r2SCAN gives ordered Na0.5Li0.5NbO3 (R3) a computed band gap of 3.7 eV.
SCAN predicts that RhCuAl4 (P4/mmm) has a computed band gap of 0.0 eV.
r2SCAN predicts that Ni4AuCuSn2 (R-3m) (+4.5% biaxial strain in the (0001) plane) has a computed band gap of 0.0 eV.
PBE gives BaCu2As2 (I4/mmm) (at 20 gigapascals) a computed band gap of 0.0 eV.
PBE predicts that Ta3W4Ag (Pm) (-0.5% uniaxial strain parallel to [010]) has a computed band gap of 0.0 eV.
r2SCAN gives LiCdBi (F-43m) a computed band gap of 0.0 eV.
HSE06@PBE gives SnSiO4 (Cc) (-1.5% uniaxial strain along [100], other dimensions held) a computed band gap of 4.5 eV.
PBE gives CaLaTi2O6 (Fm-3m) (at 4.5 GPa) a computed band gap of 0.0 eV.
LDA predicts that CrPbO4 (Cmmm) has a computed band gap of 0.0 eV. In the lab, CrPbO4 (monazite, monoclinic P21/n, P21/c) shows a band gap of 2.3 eV (optical absorption).
PBE predicts that white tin (elemental tin) (-2% (001) biaxial strain) has a computed band gap of 0.0 eV. Measurements on unstrained Sn (I41/amd) find a band gap of 0 eV (a metal, no gap).
HSE06 predicts that ordered SnS0.5Te0.25Se0.25 (Pm) (at 6 gigapascals) has a computed band gap of 0.4 eV.
LDA predicts that ordered SbAsSe1.5Te1.5 (Pm) (remark: doubtful: the gap is so narrow that the bands may be crossed or inverted) has a computed band gap of 0.1 eV.